Calculated properties

crystal & space group & case & method & remark & result & experiment \\
\hline
Mg₂V₂O₇ (magnesium pyrovanadate) & C2/m, no. 12 & lattice parameters set to Cd₂V₂O₇ values & DFT-r2SCAN & - & calculated minimum direct energy gap 3.249 eV & - \\
BeZnSe2 & P-4m2 & -1% uniaxial strain along [001] & B1WC & - & calculated minimum direct energy gap 3.396 eV & - \\
Sb2TlO4F & C2/m & - & DFT-HSE06 & - & calculated minimum direct energy gap 2.102 eV & - \\
CdIn₂GeSbAs₃ & Cm, no. 8 & +1.5% strain along the [010] axis, no transverse cell relaxation & DFT-HSE06 & - & calculated minimum direct energy gap 0.239 eV & - \\
BeCd2Te3 & P3m1 & - & MS0 & - & calculated minimum direct energy gap 1.385 eV & - \\
Na₂BeGeSe₃S & P1, no. 1 & (001) plane strained biaxially by +1.5%, remaining dimensions unchanged & DFT-HSE06 & - & calculated minimum direct energy gap 3.155 eV & - \\
pyrite-type ZnSe2 & Pa-3 & - & DFT-PBEsol & - & calculated minimum direct energy gap 0.840 eV & - \\
MgGeO3 & C2/m & on the lattice of MgSiO3 & DFT-HSE06 & - & calculated minimum direct energy gap 5.221 eV & unstrained MgGeO3 (Pbca): optical gap 5.68 eV (polycrystal, 295 K, diffuse reflectance) \\
Al₂TeSe₄ & I4/m, no. 87 & uniaxially strained by -3% along [110] & DFT (LDA) & doubtful: the k-points may have missed a band edge, or a crossing of bands & calculated minimum direct energy gap 1.664 eV & - \\
Na2Be2PAs & P-6m2 & - & DFT (LDA) & - & calculated minimum direct energy gap 1.330 eV & - \\
CuCNS & P6₃mc, no. 186 & - & DFT-HSE06 & - & calculated minimum direct energy gap 3.659 eV & CuCNS (rhombohedral beta-CuCNS, R3m): smallest direct gap 3.84 eV (film, UV-vis absorption) \\
HfTeCl2 & R3m & - & DFT-HSE06 & - & calculated minimum direct energy gap 2.530 eV & - \\
NaLuO₂ & P6₃/mmc, no. 194 & uniaxially strained by +1% along [1-100] & r2SCAN+rVV10 & - & calculated minimum direct energy gap 4.040 eV & - \\
Cd₂Sn₂S₃Se & R3m, no. 160 & lattice parameters set to Pb₂Sn₂S₃Se values & DFT-HSE06 & - & calculated minimum direct energy gap 0.984 eV & - \\
PtSBr₂ & P2₁/m, no. 11 & - & DFT-HSE06 & - & calculated minimum direct energy gap 2.208 eV & - \\
Ag2ZnSiO4 & Pc & +1.5% biaxial strain in the (001) plane & revPBE0 & - & calculated minimum direct energy gap 3.040 eV & - \\
Cs₂LiAlCl₆ & Fm-3m, no. 225 & at 1.5 GPa & DFT-HSE06 & - & calculated minimum direct energy gap 5.409 eV & - \\
MgLaCuP₂ & P3m1, no. 156 & - & DFT-HSE06 & - & calculated minimum direct energy gap 1.881 eV; m_h* (harmonic average over directions) 0.357 m₀; polycrystalline shear modulus in the Voigt-Reuss-Hill approximation 47.63 GPa; polycrystalline Young's modulus (Hill) 118.9 GPa; elastic modulus C11 150.0 GPa; elastic modulus C12 40.01 GPa & - \\
Tl₂Ga₂S₃Se & R3m, no. 160 & - & HSE06+D3(BJ) & - & calculated minimum direct energy gap 0.807 eV & - \\
NaMgAsO₄ & I-4, no. 82 & at 20 GPa & DFT-HSE06 & - & calculated minimum direct energy gap 6.204 eV & - \\
Ga₂AlBP₄ & P-42m, no. 111 & - & GW (G₀W₀@r2SCAN) & - & calculated minimum direct energy gap 1.994 eV & - \\
SrCa₄CdSe₆ & C2/m, no. 12 & - & DFT-HSE06 & - & calculated minimum direct energy gap 2.916 eV & - \\
Ba₂Cu₃AgO₄ & C2/m, no. 12 & uniaxially strained by -1% along [010] & optPBE-vdW & - & calculated minimum direct energy gap 1.722 eV & - \\
wurtzite cadmium telluride & P6₃mc, no. 186 & uniaxially strained by -0.5% along [0001] & sX-LDA & - & calculated minimum direct energy gap 1.384 eV; energy relative to the unstrained structure 0.202 meV atom⁻¹; stress along the uniaxial loading direction (positive for tension) -0.287 GPa & CdTe (P63mc): band gap 1.47 eV (film, UV-Vis absorption) \\